When Ac1 Al1 O3 [Pm-3m, cubic] is calculated with PBE, the V/N is 11.7 Å^3/atom.

When KBa3Sn3Cl13 [R3] is calculated with r2SCAN, the computed E_g (direct) is 3.98 eV and the computed band gap in the presence of spin-orbit coupling is 3.87 eV.

We ran PBE on Ba2Sb3 [Fmmm] and found that its V/N is 37.0 Å^3/atom.

We ran PBE on Cu2 Ir1 Os1 Ti2 [P4mm, tetragonal] and found that its ρ_calc is 11.88 g/cm³, its signed distance to the hull of all other phases (positive above) is 118 meV per atom, its cohesive energy E_c is 5.96 eV per atom and its density of states at the Fermi level is 0.77 per eV per atom.

We ran r2SCAN on potassium metaniobate [P4mm, tetragonal] and found that its ρ_calc is 4.60 g/cm³ and its cohesive energy E_c is 5.94 eV per atom. Experiment gives KNbO3 (Amm2) a density of 4.64 g/cm³ (298 K).

When Co1 O5 Sr4 [Pmmm, orthorhombic] is calculated with r2SCAN, the V/N is 15.7 Å^3/atom.

When MgCo2V2O8 [C2/m] is calculated with derived from the filling of voids (a learned potential's choice of filling), the gravimetric capacity when filled with Li is 71 mAh/g.

We ran r2SCAN+U on Cu5Fe2Cr3O10 [C2/m] and found that its computed E_g (direct) is 1.09 eV.

When Cs2 Fe1 Sb1 Se5 [C2/m, monoclinic] is calculated with r2SCAN+rVV10, the V/N is 35.2 Å^3/atom.

We ran the Hubbard-I limit (on PBEsol, with multiplets scaled to measurement) on Bi1 Gd1 Li1 [Pnma, orthorhombic] and found that its valency of the f-element ion within the Hubbard-I approximation is 3 and its energy to transfer an electron from the valence band to the f shell (Hubbard-I) is 3.6 eV.

When Zr3Ni4Sb2As2 [I-42m] is calculated with r2SCAN, the computed energy gap is 0.60 eV.

When Lu1 Se2 Tl1 [Fd-3m, cubic] is calculated with r2SCAN+rVV10, the V/N is 27.4 Å^3/atom.

When PrTaO4 [P2/c] is calculated with r2SCAN (remark: 4f moments left out), the magnetic moment is 0.00 Bohr magnetons per atom.

When Cd1 Ge1 Na2 Se4 [I-4, tetragonal] is calculated with HSEsol, the V/N is 28.0 Å^3/atom.

When Li1 Mn1 O6 Sn2 [C2/m, monoclinic] is calculated with r2SCAN+U, the magnetic moment is 0.00 Bohr magnetons per atom.

We ran r2SCAN+U on Co1 F6 Na2 [P4_2/mnm, tetragonal] and found that its formation energy per atom is -2.40 eV per atom.

When F5 Sr1 Zr1 [C2/c, monoclinic] is calculated with r2SCAN, the magnetic moment is 0.00 Bohr magnetons per atom.

We ran r2SCANh on LiNbO3-type zinc metatitanate [R3c, rhombohedral] and found that its computed energy gap is 4.24 eV. Measurements on ZnTiO3 (R-3) find a band gap of 3.1 eV.

When Co2Pd6Pt [Cmmm] is calculated with r2SCAN, the ρ_calc is 12.33 g/cm³, the signed distance to the hull of all other phases (positive above) is 4 meV per atom, the cohesive energy E_c is 4.46 eV per atom and the density of states at the Fermi level is 0.89 per eV per atom.

We ran r2SCAN on MgZrF6 [P42/mcm] and found that its formation energy per atom is -3.94 eV per atom.

We ran r2SCAN+rVV10 on Cl6 O2 S2 [P-1, triclinic] and found that its formation energy per atom is -0.59 eV per atom.

We ran r2SCAN on Cu2 Se3 Si1 [Cc, monoclinic] and found that its ρ_calc is 5.25 g/cm³, its signed distance to the hull of all other phases (positive above) is 18 meV per atom and its cohesive energy E_c is 3.69 eV per atom. Measurements on it find a density of 5.15 g/cm³ (β, monoclinic).

We ran HSE06 on Ca3 In1 N3 [P6_3/m, hexagonal] and found that its computed energy gap is 1.45 eV.

We ran HSE06 on K1 Li1 O7 S2 [P1, triclinic] and found that its computed E_g (direct) is 7.15 eV.

When MnGa2 [C2/m] is calculated with r2SCAN+rVV10, the V/N is 15.6 Å^3/atom.

When Ga2 Li7 [P-3m1, trigonal] is calculated with PBE, the ρ_calc is 2.13 g/cm³, the signed distance to the hull of all other phases (positive above) is 9 meV per atom, the cohesive energy E_c is 2.03 eV per atom and the density of states at the Fermi level is 0.45 per eV per atom.

When Mo1 Nb1 O6 Sr2 [P2_1/c, monoclinic] is calculated with r2SCAN, the formation energy per atom is -2.92 eV per atom.

We ran r2SCAN+rVV10 on Ca2 I2 Pd1 [P-3m1, trigonal] and found that its formation energy per atom is -1.20 eV per atom.

We ran r2SCANh on Br6 Cs2 Po1 [Fm-3m, cubic] and found that its V/N is 38.5 Å^3/atom. When it is measured, the volume is 36.87 Å³/atom (diffraction).

We ran r2SCAN+rVV10 on delafossite AgInO2 [R-3m] and found that its incompressibility is 132 GPa.

When Hf1 Na2 Se3 [C2/m, monoclinic] is calculated with HSE06, the computed E_g (direct) is 2.56 eV.

We ran r2SCAN on Cs1 Mn4 Na1 P4 [P4/mmm, tetragonal] and found that its magnetic moment is 0.00 Bohr magnetons per atom.